Crystal & Space group & Case & Functional & Volume [Å³ per atom] & experimental value \\
\hline
intermetallic BaTlBi & P3m1, no. 156 & - & r2SCAN+rVV10 & 37 & - \\
Bi2ScO4Cl & P4/mmm, no. 123 & - & r2SCAN+rVV10 & 15 & - \\
potassium palladium silicide (KPd3Si2) & P6/mmm, no. 191 & - & r2SCAN & 18 & - \\
ScAlCO & R-3m, no. 166 & - & PBE0 & 12 & volume = 11.55 Å³/atom (293 K, diffraction) \\
sodium zinc phosphide (NaZnP) & P63/mmc, no. 194 & - & r2SCAN & 20 & - \\
barium antimonide (BaSb3) & C2/m, no. 12 & - & r2SCAN+rVV10 & 35 & - \\
CuGeI3 & P6322, no. 182 & - & r2SCAN+rVV10 & 31 & - \\
LiCe2HO3 & Immm & - & r2SCAN & 12 & - \\
NaHoS2 & R-3m & - & r2SCAN+rVV10 & 22 & volume = 22.39 Å³/atom (293 K, diffraction) \\
AgAlSiTe4 & I-4, no. 82 & - & r2SCAN & 32 & - \\
Pt4Ge3As2Se3 & R3 & - & r2SCAN & 18 & - \\
thorium chloride (ThCl2) & R-3m, no. 166 & - & r2SCAN+rVV10 & 26 & - \\
Heusler Pd2TiAl & - & - & r2SCAN+rVV10 & 15 & - \\
cesium tin oxide (Cs2Sn2O3) & I4/mmm, no. 139 & nonmagnetic calculation & r2SCAN+rVV10 & 25 & Cs2Sn2O3 (Pnma): volume = 26.63 Å³/atom (diffraction) \\
rubidium tantalum tungsten oxide (RbTaWO6) & P41, no. 76 & - & r2SCAN & 16 & - \\
barium rhodium germanide (Ba3Rh4Ge4) & I-43m, no. 217 & - & PBEsol & 22 & - \\
hafnium tantalum telluride (HfTaTe) & P4/nmm, no. 129 & - & optB86b-vdW & 23 & - \\
bismuth mercury fluoride (BiHgF3) & R3m, no. 160 & - & optB86b-vdW & 19 & - \\
CsCl-type IrAl & - & - & r2SCAN & 13 & - \\
actinium cadmium oxide (Ac2CdO4) & P42/nmc, no. 137 & - & r2SCAN & 17 & - \\
Al2Ti3S6Cl6 & P-31m & - & r2SCAN+D4 & 21 & - \\
strontium magnesium zinc phosphide (SrMgZnP2) & P3m1, no. 156 & - & r2SCAN+rVV10 & 22 & - \\
SiSe2 & P21/c & - & r2SCAN+rVV10 & 27 & SiSe2 (Ibam): volume = 28.28 Å³/atom (diffraction) \\
potassium tin fluoride (KSnF3) & R3c, no. 161 & - & r2SCAN+rVV10 & 19 & KSnF3 (P-1): volume = 19.00 Å³/atom (293 K, diffraction) \\
intermetallic ScMgNiIn & F-43m, no. 216 & - & r2SCAN & 17 & - \\
barium silver cobalt fluoride (BaAgCoF6) & I-4, no. 82 & - & r2SCAN+U & 14 & - \\
intermetallic Na2AuGa & P63/mmc, no. 194 & - & r2SCAN & 22 & - \\
thallium fluoride (TlF) & Pbcm, no. 57 & - & vdW-DF-cx & 21 & volume = 21.68 Å³/atom (diffraction) \\
SrHf2N3 & P-3m1 & - & r2SCAN+rVV10 & 13 & - \\
NaSbTeO6 & Imma, no. 74 & - & r2SCAN & 15 & - \\
scandium titanium germanide (ScTiGe) & P4/nmm, no. 129 & - & PBEsol & 18 & - \\
SrZnNF & R-3m & - & r2SCAN & 14 & - \\